Simulation summary

With PBE, we obtain for Pb2ZrFeO6 (Fm-3m, No. 225) an average DOS within approximately ±0.2 eV of the Fermi level of 0.376 states/eV per atom, a spin polarisation of the electronic states near the Fermi level of -99.99 % and a largest atomic spin magnetic moment of 1.623 Bohr magnetons.
Calculations on Ge7Si (P3m1, No. 156) ((0001) plane strained biaxially by +3%) with PBEsol yield an atomic volume of 23.6 Å^3/atom.
With PBEsol, we obtain for CdHgTe2 (R3m, No. 160) (uniaxial strain ∥ [1-100]: -1.5%) an a-axis lattice constant of 4.561 angstrom, a lattice parameter c of 45.15 angstrom, a volumetric mass density of 6.884 g/cm^3, an average nearest-neighbor distance of 2.809 angstrom, a shortest Hg nearest-neighbour distance of 2.812 angstrom and a maximum distance from Hg to its first-shell neighbors of 2.822 angstrom.
With GLLB-SC, we obtain for TaVO5 (C2/m, No. 12) a theoretical band gap Eg of 3.06 eV.
Calculations on Mn2NH (R-3m, No. 166) with PBE yield an average DOS within approximately ±0.2 eV of the Fermi level of 0.473 states/eV per atom, a ⟨vF⟩ of 3.004 10⁵ m/s, a spin polarisation of the electronic states near the Fermi level of -16.93 % and a largest atomic spin magnetic moment of 1.882 Bohr magnetons.
With HSE06, we obtain for cristobalite-like GeSe2 (I-42d, No. 122) (-2.4% [100] uniaxial strain, lateral dimensions fixed) (remark: doubtful: it includes the strain energy of another functional's geometry) a strain energy of 7.731 meV atom⁻¹.
With LDA, we obtain for MoAl3 (I4/mmm, No. 139) an average DOS within approximately ±0.2 eV of the Fermi level of 0.746 states/eV per atom and a ⟨vF⟩ of 3.161 10⁵ m/s.
Calculations on KNbO3 (Pm-3m) with HSE06@PBE yield a theoretical minimum direct band gap of 4.007 eV.
Experimentally, InVO4 (Cmcm) has a volume of 13.53 Å³/atom (diffraction). Calculations on InVO4 (Cmcm) with PBEsol yield an atomic volume of 13.6 Å^3/atom.
With PBEsol, we obtain for Sc3InN4 (R-3m, No. 166) (uniaxial strain ∥ [0001]: +0.8%) a hole eff. mass (directional harmonic avg.) of 0.391 m₀, a strain energy of 0.760 meV atom⁻¹ and an axial stress under uniaxial loading (tensile positive) of 2.869 GPa.
Calculations on CuGaAsBr (I2_12_12_1, No. 24) (uniaxial strain ∥ [100]: -1.5%) with PBE yield a strain energy of 0.605 meV atom⁻¹ and an axial stress under uniaxial loading (tensile positive) of -0.498 GPa.
With PBE, we obtain for SiO2 (P6222) (-1.2% biaxial strain in the (0001) plane) a (0001) out-of-plane strain of 1.408 %.
With PBE+D3(BJ), we obtain for In3GaTe4 (P3m1) an a-axis lattice constant of 4.250 angstrom, a lattice parameter c of 17.38 angstrom, a volumetric mass density of 5.648 g/cm^3, an average nearest-neighbor distance of 2.761 angstrom, a shortest Ga nearest-neighbour distance of 2.623 angstrom and a maximum distance from Ga to its first-shell neighbors of 2.738 angstrom.
Calculations on Cs2SnZnBr6 (I4/m, No. 87) with PBE+D3 (remark: doubtful: it includes the strain energy of another functional's geometry) yield an enthalpy of formation of -1.51 eV atom⁻¹.
When Cu (Fm-3m) is measured, the longitudinal speed of sound is 4660 m/s (ultrasonic), the transverse speed of sound is 2260 m/s (mean value) and the Debye temperature is 343 K (calorimetric, low temperature). Calculations on fcc Cu with PBE+D3 (remark: doubtful) yield a polycrystalline longitudinal sound velocity of 5.178 km/s, an aggregate shear-wave velocity VS of 2.638 km/s and an elastic-constant Debye temperature TD of 392.6 K.
Experimentally, PtSn4 (Ccce) has a = 6.421, b = 11.359, c = 6.377 Å (orthorhombic PtSn4 type, single crystal, 300 K, Ccca setting, single-crystal X-ray diffraction, on the paper's own axes). Calculations on PtSn4 (Ccce, No. 68) with PBEsol yield an a-axis lattice constant of 6.425 angstrom, a b-axis lattice constant of 11.37 angstrom, a lattice parameter c of 6.420 angstrom, a volumetric mass density of 9.492 g/cm^3, an average nearest-neighbor distance of 2.787 angstrom and a shortest Sn nearest-neighbour distance of 2.787 angstrom.
When Si (diamond, Fd-3m) at ambient pressure is measured, the hole mass is 0.52 m_e (300 K). Calculations on Si (I-43m) (at 1.5 GPa) with SCC-DFTB (tight binding) yield a hole eff. mass (directional harmonic avg.) of 1.405 m₀.
Calculations on FeCoPd (Imm2) with PBE yield an average DOS within approximately ±0.2 eV of the Fermi level of 1.060 states/eV per atom, a ⟨vF⟩ of 2.584 10⁵ m/s, a spin polarisation of the electronic states near the Fermi level of -73.46 % and a largest atomic spin magnetic moment of 2.754 Bohr magnetons.
With rev-vdW-DF2, we obtain for CuInSi (I4mm) an atomic volume of 17.4 Å^3/atom.
With PBE, we obtain for HfSnTe2Se2 (C2, No. 5) (uniaxial strain ∥ [100]: -1.5%) (remark: doubtful) a hole eff. mass (directional harmonic avg.) of 0.696 m₀.
With SevenNet-0 (machine-learned potential), we obtain for HfSi2O6 (C2, No. 5) an enthalpy of formation of -3.01 eV atom⁻¹.
With bond-order (force field), we obtain for cubic CdTe (+1% [111] uniaxial strain, lateral dimensions fixed) a strain energy of 0.668 meV atom⁻¹ and an axial stress under uniaxial loading (tensile positive) of 0.626 GPa.
With PET-OMat-S (machine-learned potential), we obtain for Cu2CoAl (P-3m1, No. 164) (+1.5% [0001] uniaxial strain, lateral dimensions fixed) a strain energy of 2.226 meV atom⁻¹ and an axial stress under uniaxial loading (tensile positive) of 3.686 GPa.
Calculations on HfSnO4 (P-4m2, No. 115) with vdW-DF-cx yield a min. optical phonon freq. at Γ (imag. as negative) of 33.47 cm^-1.